Calculated properties

Q: What does r2SCAN meta-GGA give for Nb3AsP2 (Imm2)?
A: The N(E) within ~0.4 eV of EF is 0.239 states/eV per atom.

Task: estimate the DFT (PBEsol) result for the manganese indium oxide MnIn2O4 (Fd-3m).
Answer: computed HOMO-LUMO gap 0.147 eV

Task: estimate the DFT (PBEsol) result for scandium aluminate (R3c).
Answer: computed band gap 4.68 eV

Q: What does DFT (PBE) give for a thin (100)-oriented layer of TiGa3 intermetallic (around 8 angstroms thick, outermost gallium swapped out for germanium)?
A: The workfunction is 4.07 eV.

Task: estimate the PW91 result for the CuPt-ordered GaP0.5As0.5 (11-20) surface (7.8 Å thin film).
Answer: VBM depth below vacuum 5.12 eV

Q: What does DFT-LDA give for the neutral Ti vacancy (V_Ti) in TiSn2S4Se2 (P-3m1) (supercell size: 36 atoms, reference: pure elements) (remark: doubtful: it includes the strain energy of another functional's geometry)?
A: The formation energy is 6.92 eV.

Q: What does MACE-MPA-0 (machine-learned potential) give for Zr replacing Ta (Zr_Ta) in ordered Ta0.5Nb0.5Co3 (Fm-3m) (1 of 4 replaced)?
A: The substitution energy E_sub is 0.47 eV.

Task: estimate the optB86b-vdW result for the CsCl-type ScCu (110) surface (18.5 Å thin film).
Answer: workfunction 3.73 eV

Task: estimate the PBE+D3(BJ) result for a two-dimensional structure of rhombohedral antimony selenide (3L).
Answer: VBM depth below vacuum 5.08 eV
As measured, Sb2Se3 (orthorhombic, Pbnm setting, Pnma) has an ionisation energy of 5.13 eV ((100) face, XPS valence band edge and secondary electron cut-off).

Task: estimate the HSEsol result for the magnesium cadmium zinc oxide MgCd2Zn3O6 (P3m1).
Answer: computed largest gap near EF 1.375 eV and computed HOMO-LUMO gap 1.375 eV

Q: What does rVV10 give for a sheet of InCr3O4Cl4 (Pmm2) (1 layer)?
A: The cleavage energy is 0.29 J/m².

Task: estimate the DFT (PBE) result for the GeSiC (11-20) surface (P3m1) (6.7 Å thin film).
Answer: workfunction 4.51 eV

Q: What does r2SCAN meta-GGA give for the aluminum arsenide (001) surface (Pa-3) (13.9 Å thin film)?
A: The VBM depth below vacuum is 5.62 eV.
Experiment gives AlAs (F-43m) an ionisation energy of 6 eV.

Q: What does DFT (PBEsol) give for P substituting for O in Al2O3 (R-3) (1 in 24)?
A: The net spin magnetization integrated over the cell is 1 Bohr magnetons and the highest spin moment of any atom is 0.274 Bohr magnetons.

Task: estimate the HSE03 result for a thin (110)-oriented layer of copper zinc oxide CuZnO2 (film thickness ca. 8 Å, Miller indices {110} in the underlying tetragonal lattice, Mg substitution at the outermost Cu positions).
Answer: net magnetization 0.12 Bohr magnetons per atom

Task: estimate the r2SCAN meta-GGA result for ordered HfSi0.5Ge0.5O4 (P-1) (remark: doubtful: it includes the strain energy of another functional's geometry).
Answer: ΔEf -3.03 eV atom⁻¹

Task: estimate the DFT (PBE) result for the neutral O vacancy (V_O) (next to 1 Hf, 1 O and 2 Si) in ordered Hf0.5Ti0.5SiO4 (Cmmm) (supercell size: 24 atoms, reference: pure elements).
Answer: formation energy 4.52 eV

Q: What does MS2 give for Hg replacing Na (Hg_Na) in NaHTeO4 (P2_1/c) (1 of 4 replaced) (remark: doubtful: it includes the strain energy of another functional's geometry)?
A: The substitution energy E_sub is 3.82 eV.

Q: What does SevenNet-0 (machine-learned potential) give for ordered Ba3Hf0.5Ti0.5O5 (I-42m)?
A: The frequency of the highest optical mode at Γ in the computed cell is 751.8 cm^-1.

Task: estimate the DFT (PBEsol) result for the (10-10) surface of NiAs-type IrSn (P63/mmc) (10.4 Å film).
Answer: E_surf 1.38 J/m²

Q: What does HSE06 hybrid DFT give for Y2ScInAlN5 (Imm2)?
A: The computed band gap is 1.94 eV.

Q: What does DFT (PBE) give for ordered Ge0.5Sn0.25Si0.25O2 (P-1)?
A: The Sn–neighbour distance averaged over the 6 closest atoms is 2.049 Å.

Q: What does DFT (PBEsol) give for the magnesium germanium arsenide (110) surface (I-42d) (4.2 Å thin film)?
A: The average distance from each atom to its closest neighbor is 2.398 Å, the geometric slab thickness excluding atomic radii is 3.162 Å and the shortest nearest-neighbor distance is 2.328 Å.

Task: estimate the r2SCAN+D3(BJ) result for a two-dimensional structure of alpha-bismuth telluride (1-layer).
Answer: cleavage energy 0.32 J/m²